Pd3In in Pm-3m, +3.6% biaxial strain in the (110) plane by r2SCAN → mean atomic volume 16.7 A^3/atom
RbMgAgTe2 in Cmme by PET-MAD-S 1.6 (machine-learned potential) → mean atomic volume 34.6 A^3/atom
TiNb11 in Immm by r2SCAN → mean atomic volume 17.9 A^3/atom
cubic Zr3MgC in Pm-3m, #221 by MS-PBEl → mean atomic volume 19.5 A^3/atom
Sn2Te5 in C2/m by PET-MAD-S 1.6 (machine-learned potential) → mean atomic volume 36.5 A^3/atom
rhombohedral PdPt2CoSc4 in R-3m, #166 by PBEsol → mean atomic volume 16.7 A^3/atom
tetragonal ZnNi3La2Sb4 in P-4m2, #115, -1% uniaxial strain along [110] by PBEsol → mean atomic volume 20.3 A^3/atom
monoclinic Ag4Pt4ScY3 in Cm, #8 by HSE06 → mean atomic volume 19.9 A^3/atom
triclinic Cr10WRe in P-1, #2, +3% biaxial strain in the (001) plane by HSEsol → mean atomic volume 12.1 A^3/atom
rhombohedral SnSr2I6 in R-3m, #166, at 3 GPa by LDA → mean atomic volume 35.9 A^3/atom
TiAg6Al6 in Immm by r2SCAN → mean atomic volume 17.1 A^3/atom
Pb5STe4 in R-3m by PBEsol → mean atomic volume 31.7 A^3/atom
orthorhombic PdPt6Fe in Pmm2, #25 by PBEsol → mean atomic volume 14.7 A^3/atom
monoclinic AlMnB in C2/m, #12, +3.6% biaxial strain in the (001) plane by HISS → mean atomic volume 10.4 A^3/atom
hexagonal Co7Ge3Si in P-6m2, #187 by SevenNet-l3i5 (machine-learned potential) → mean atomic volume 12.0 A^3/atom
tetragonal W5V4Ta in P4/mmm, #123 by r2SCAN → mean atomic volume 14.9 A^3/atom
trigonal PbGeSO6 in P312, #149 by AM05 → mean atomic volume 12.1 A^3/atom
beta-gallium telluride by r2SCAN+D3(BJ) → mean atomic volume 30.4 A^3/atom [expt.: GaTe (C2/m): volume 29.94 Å³/atom (diffraction)]
tetragonal HgBaAsF in P4/nmm, #129, at 4.5 GPa by HSE06 → mean atomic volume 21.7 A^3/atom
monoclinic ZnBeSe2 in Cm, #8, -0.8% uniaxial strain along [010] by r2SCAN → mean atomic volume 19.8 A^3/atom
tetragonal Sn3Ge in I-42d, #122 by r2SCAN → mean atomic volume 25.4 A^3/atom
Sn2Ge2Si3 in R3m, -1.6% biaxial strain in the (0001) plane by GFN1-xTB (tight binding) → mean atomic volume 25.0 A^3/atom
trigonal HgAsSb in P3m1, #156, +2% biaxial strain in the (0001) plane by r2SCAN → mean atomic volume 27.3 A^3/atom
monoclinic C2H5N3O3 in Cc, #9, at 4 GPa by r2SCAN+D3(BJ) → mean atomic volume 7.1 A^3/atom [expt.: C2H5N3O3 (Cc) at ambient pressure: volume 8.42 Å³/atom (77 K, diffraction)]